Simulation summary

CsGeVCl6 (P312) was studied in HSE06, where its theoretical least direct gap equals 1.97 eV.
orthorhombic PaFrB$_2$O$_6$ (Pmn2$_1$) was studied in HSE06, where its theoretical least direct gap equals 5.35 eV, its theoretical band gap with spin-orbit coupling equals 4.82 eV and its theoretical least direct gap with spin-orbit coupling equals 5.04 eV.
Within HSE06, orthorhombic CoLa$_4$LiO$_8$ (Cmmm) is found to have a theoretical least direct gap of 3.51 eV.
Within HSE06, monoclinic Al$_{10}$Si$_2$O$_{19}$ (Pm) is found to have a theoretical least direct gap of 5.80 eV and a theoretical band gap with spin-orbit coupling of 5.79 eV.
Within HSE06, SmTb2YN4 (P2/m) (remark: 4f levels left out) is found to have a theoretical least direct gap of 0.81 eV.
Within HSE06, tetragonal MnKRbF$_4$ (I4mm) is found to have a theoretical least direct gap of 4.99 eV.
Within GW (G₀W₀@r2SCAN), cubic ordered Ga$_{0.25}$Al$_{0.75}$P (P$\bar{4}$3m) is found to have a theoretical least direct gap of 2.60 eV, a quasiparticle weight at valence top of 0.77, a quasiparticle weight at conduction bottom of 0.80, a theoretical band gap with spin-orbit coupling of 2.58 eV and a theoretical least direct gap with spin-orbit coupling of 2.58 eV.
orthorhombic Zr$_2$MoO$_{12}$P$_2$ (Pbcn) was studied in HSE06, where its theoretical least direct gap equals 4.72 eV and its theoretical band gap with spin-orbit coupling equals 4.72 eV.
Within HSE06, monoclinic Sr$_2$CdB$_2$O$_6$ (C2/m) is found to have a theoretical least direct gap of 5.00 eV and a theoretical band gap with spin-orbit coupling of 4.94 eV.
Ca2LaSbO6 (Pc) was studied in HSE06, where its theoretical least direct gap equals 6.01 eV, its theoretical band gap with spin-orbit coupling equals 5.73 eV and its theoretical least direct gap with spin-orbit coupling equals 6.01 eV.
NdCrO3 (Pnma) was studied in HSE06 (remark: 4f levels left out), where its theoretical least direct gap equals 4.47 eV. Experiment gives it an optical gap of 3.1 eV (at room temperature, from a Tauc plot of absorption, on a polycrystal).
Within r2SCAN+rVV10, monoclinic TcICl$_3$ (Cc) is found to have a theoretical least direct gap of 1.22 eV and a theoretical band gap with spin-orbit coupling of 1.06 eV.
Within HSE06, monoclinic Ti$_3$K$_4$S$_{14}$ (C2/c) is found to have a theoretical least direct gap of 2.24 eV and a theoretical band gap with spin-orbit coupling of 2.24 eV.
Within HSE06, monoclinic CrLi$_2$P$_2$O$_7$ (P2$_1$) is found to have a theoretical least direct gap of 4.40 eV.
Within HSE06, orthorhombic TiPr$_2$O$_5$ (Pnma) (remark: 4f levels left out) is found to have a theoretical least direct gap of 5.27 eV.
Within HSE06, orthorhombic InNbTe$_2$O$_8$ (Pca2$_1$) is found to have a theoretical least direct gap of 3.97 eV, a theoretical band gap with spin-orbit coupling of 3.96 eV and a theoretical least direct gap with spin-orbit coupling of 3.96 eV.
Within r2SCAN, trigonal BaBe$_2$As$_2$O$_8$ (P$\bar{3}$m1) is found to have a theoretical least direct gap of 4.75 eV.
Within HSE06, trigonal Mn$_2$CeBa$_3$O$_9$ (P$\bar{3}$m1) is found to have a theoretical least direct gap of 2.98 eV.
triclinic C$_{34}$H$_{28}$O$_{16}$ (P$\bar{1}$) was studied in HSE06, where its theoretical least direct gap equals 1.63 eV and its theoretical band gap with spin-orbit coupling equals 1.63 eV.
CaBeZr2N4 (Cmcm) was studied in HSE06, where its theoretical least direct gap equals 1.67 eV and its theoretical band gap with spin-orbit coupling equals 1.40 eV.
monoclinic HoSeO$_3$F (P2$_1$/c) was studied in HSE06 (remark: 4f levels left out), where its theoretical least direct gap equals 6.02 eV.
Within r2SCAN+U, Cu2FeSbO6 (Ibca) is found to have a theoretical least direct gap of 2.02 eV and a theoretical band gap with spin-orbit coupling of 1.98 eV.
BaUSi2O8 (Cmcm) was studied in HSE06, where its theoretical least direct gap equals 4.67 eV, its theoretical band gap with spin-orbit coupling equals 4.37 eV and its theoretical least direct gap with spin-orbit coupling equals 4.39 eV.
orthorhombic BeZnSe$_2$ (Pna2$_1$) was studied in HSE06, where its theoretical least direct gap equals 3.64 eV, its theoretical band gap with spin-orbit coupling equals 3.50 eV and its theoretical least direct gap with spin-orbit coupling equals 3.50 eV.